crystal; space group; case; method; remark; mean atomic volume [Å³/atom]; experiment
In3Y4BN8; P3m1, No. 156; -; DFT-PBEsol; -; 15.7; -
ordered NbPdSi0.75Ge0.25; Pm, No. 6; uniaxial strain ∥ [010]: -3.6%; PET-OMAD-S (machine-learned potential); -; 14.9; -
SnSe2 (tin diselenide); R3m, No. 160; 0.5 GPa; rev-vdW-DF2; -; 24.7; SnSe2 (P-3m1) at ambient pressure: volume 25.73 Å³/atom (diffraction)
K2GeI6; I4/m; -; DFT-PBEsol; -; 37.2; -
KO2Cl; Cmcm, No. 63; -; vdW-DF2; -; 18.7; volume 18.07 Å³/atom (293 K, diffraction)
Mg3La3NiPd2; P-62m, No. 189; -1% (10-10) biaxial strain; MACE-MPA-0 (machine-learned potential); -; 23.9; -
Pb3In2O6; I4/mmm, No. 139; -; DFT-PBEsol; -; 15.9; -
La3B2C2O2; C2/m, No. 12; -; AM05; -; 14.5; -
Ag2SiO3; P212121; -; DFT-r2SCAN; -; 13.4; volume 13.35 Å³/atom (diffraction)
PdNiGe2; P21/m, No. 11; uniaxial strain ∥ [001]: -3.6%; PET-MAD-S 1.6 (machine-learned potential); -; 14.6; -
Sr2YBiO2Te3; Cm; +1.2% biaxial strain in the (001) plane; DFT-HSE06; -; 28.5; -
Nb7Ni; R-3m, No. 166; -; DFT-r2SCAN; -; 17.1; -
ZnGa3; P4/mmm, No. 123; uniaxial strain ∥ [110]: +1%; MACE-MPA-0 (machine-learned potential); doubtful: it relaxed to a cell whose proportions differ from the given one's by over 8%; 18.0; -
PbHgSe2; Amm2, No. 38; 4 GPa; DFT (LDA); -; 23.2; -
Fe7Co5PtNi; P4mm; at 10 GPa; DFT-PBEsol; -; 10.8; -
2H-zinc selenide; -; -; PET-MAD-S 1.6+D3(BJ) (machine-learned potential); -; 22.4; volume 22.39 Å³/atom (diffraction)
ReSTe; F-43m; +1% biaxial strain in the (111) plane; DFT-r2SCAN; -; 22.0; unstrained ReSTe (F-43m): volume 21.11 Å³/atom (296 K, diffraction)
CdSnCl6; P312, No. 149; -; WC; -; 24.1; -
BaZn2Si; R3m, No. 160; -; DFT-HSE06; -; 24.7; -
TaTiW4; C2/m, No. 12; uniaxial strain ∥ [010]: -1.6%; DFT-PBEsol; -; 15.8; -
Sb3AsSeS2; Cm, No. 8; -; rev-vdW-DF2; doubtful: two programs disagree under rev-vdW-DF2; 27.8; -
LuZnGe; P63/mmc, No. 194; -; DFT-PBEsol; -; 18.2; -
C20H20F6O4PS12; P-1; at 1 GPa; HSE06+D3(BJ); -; 11.0; C20H20F6O4PS12 (P-1) at ambient pressure: volume 12.20 Å³/atom (293 K, diffraction)
Hf2Ti2In; Pmmm, No. 47; -; PET-OMAD-S (machine-learned potential); -; 19.5; -
ordered In0.75Ga0.25S; Cm, No. 8; -2% (100) biaxial strain; r²SCAN+D3(BJ); -; 24.5; -
W2Mo3; C2/m; -; rev-vdW-DF2; -; 15.7; -
La10Ag8LiZn; I4/mmm, No. 139; -; DFT-PBEsol; -; 26.4; -
AgSn2Sb; R-3m, No. 166; -1.5% (0001) biaxial strain; MACE-MPA-0 (machine-learned potential); -; 26.7; -
PdAl2; Fm-3m; at 8 GPa; MS-B86bl; -; 16.3; -
InAl4P2As3; I-4m2; -; r²SCAN+SOC; -; 22.9; -
Mo2ZrS4Te2; P-3m1, No. 164; -; r²SCAN+rVV10; -; 21.8; -
NbO (niobium monoxide); Pm-3m, No. 221; -; DFT-PBEsol; -; 12.3; volume 12.44 Å³/atom (diffraction)